First-principles data

* tetragonal zircon bismuth vanadium tetraoxide: PET-OMAD-S (machine-learned potential) softest optical mode frequency at q = 0 (negative if unstable) 72.24 1/cm
* ZnMoN₂ (P6₃/mmc, hexagonal), biaxial ε∥ = -0.75%, (101̄0) plane: LDA total energy per atom referenced to zero strain 1.917 meV/atom, mean biaxial stress (tension positive) -4.364 GPa
* ZrCoPtZn (F4̄3m, cubic): LDA computed bandgap energy 0.00 eV
* Li₂PdO₃ (C2/m, monoclinic): PBEsol computed minimum direct energy gap 1.626 eV; vs experiment: band gap 2.29 eV (UV-vis diffuse reflectance)
* MgLa₂ (Cmcm, orthorhombic), biaxial ε∥ = +0.5%, (001) plane: r2SCAN unit cell dimension a 3.991 Å, unit-cell parameter b 18.00 Å, c 5.710 Å, crystallographic density Dx 4.891 g/cc, average nearest-neighbor distance ⟨dNN⟩ 3.441 Å, smallest first-neighbour distance of lanthanum 3.428 Å
* CsLiMgO₂ (C2/m, monoclinic): PBEsol (remark: doubtful) harmonic mean of the directional hole effective masses 2.880 m_e
* pyrochlore Lu₂V₂O₇: r2SCAN unit cell dimension a 9.899 Å, crystallographic density Dx 7.722 g/cc, average nearest-neighbor distance ⟨dNN⟩ 1.987 Å, smallest first-neighbour distance of lutetium 2.143 Å, longest center-to-vertex distance in the Lu coordination polyhedron 2.143 Å; vs experiment: a = 9.923 Å (cubic)
* CdZnSeTe (I2₁2₁2₁, orthorhombic), external pressure of 8 GPa: DD-r2SCANH computed bandgap energy 2.19 eV